According to hybrid DFT (HSE06), GaCuSeTe in I212121, orthorhombic (+1.6% biaxial strain parallel to (100)) has a theoretical bandgap of 1.11 eV. Experiment gives GaCuSeTe (I-42d) a band gap of 1.5 eV (film, optical transmittance and reflectance).